DFT results

| Formula | Symmetry | System | Functional | Remark | Result | experiment |
|---|---|---|---|---|---|---|
| rock-salt SrS | Fm-3m | - | r2SCAN meta-GGA | doubtful: it includes the strain energy of another functional's geometry | ΔE$_{f}$ -2.44 eV/atom | formation enthalpy -473 kJ/mol (298 K, thermochemical tables) |
| NaBiSe$_{2}$ | R3m | neutral selenium self-interstitial (Se$_\text{i}$), 32-atom cell, from the pure elements | DFT (PBEsol) | - | formation energy E$_{f}$ 1.76 eV | - |
| WTe$_{2}$ | - | neutral tellurium monovacancy (VTe) in a sheet, 36-atom cell | DFT (PBEsol) | - | thickness d from the bottommost to the topmost atom 3.944 angstrom; mean outward NN displacement Δr around the defect -0.148 angstrom; largest displacement magnitude among host-lattice atoms 0.288 angstrom | - |
| Sn2S3Se | Pm | sheet, 1 layer | PBE+D3(BJ) | - | average distance from each atom to its closest neighbor 2.604 angstrom; thickness d from the bottommost to the topmost atom 3.114 angstrom; lattice parameter a 3.700 angstrom; b-axis lattice constant 6.399 angstrom | - |
| IrPtSi$_{2}$ | P2$_{1}$/m | antimony substituting for silicon (SbSi) (6-fold site), 1 in 16 | PW91 | doubtful: it includes the strain energy of another functional's geometry | substitution energy E$_{sub}$ 1.87 eV | - |
| GaAl$_{2}$N$_{3}$ | P3m1 | neutral nitrogen monovacancy (VN) (site 4 of 6), 48-atom cell | B3LYP | doubtful | calculated largest eigenvalue gap in the neighborhood of the Fermi level 2.822 eV; total spin moment per cell 0.500 Bohr magnetons; maximum local spin moment 0.040 Bohr magnetons | GaAl2N3 (alloy, P63mc): band gap 4.87 eV (film, optical transmittance and reflectance) |
| Sn2STe | R-3m | (11-20) surface, 8.5 Å film | DFT (PBE) | - | valence band maximum below the vacuum level 4.63 eV | - |
| RhGe | - | (001)-oriented film, about 10 Å thick | PBEsol+SOC | - | density of states within about 0.2 eV of the Fermi energy 0.559 states/eV per atom | - |